ZrWMnOs (space group I$\bar{4}$m2, #119) by PW91 => calculated bandgap energy 0.00 eV
Ni3Ag2CuSn2 (space group Pmm2) by r2SCAN => E$_{f}$ 0.03 eV atom⁻¹
CaNb$_{2}$O$_{6}$ (space group P4$_{2}$/mnm, #136) by HSE06 => calculated bandgap energy 3.33 eV
Eu$_{2}$AgGe$_{3}$ (space group Fddd, #70) by PBE+U => lattice constant a 8.764 Å, lattice parameter b 15.21 Å, unit cell dimension c 18.12 Å; vs lab value: a = 8.707, b = 15.011, c = 17.761 Å (single crystal, single-crystal X-ray diffraction, on the paper's own axes)
BiTe (space group Fm-3m) by RPBE (remark: without LO-TO splitting) => maximum zone-center phonon frequency (no LO-TO splitting) 84 cm^-1; vs lab value: BiTe (P-3m1): highest zone-centre phonon 128 cm⁻¹ (film, Raman at room temperature)
Rb$_{2}$Ca$_{2}$Cl$_{5}$Br (space group Cmmm, #65) by r2SCAN (remark: doubtful: it includes the strain energy of another functional's geometry) => E$_{f}$ -2.52 eV atom⁻¹
MoCr3O8 (space group P2/m), -0.8% uniaxial strain along [001] by PBEsol => mean atomic volume 9.8 A^3/atom
W4Se7S (space group Cm), -3% biaxial strain in the (001) plane by GFN1-xTB (tight binding) => mean atomic volume 17.6 A^3/atom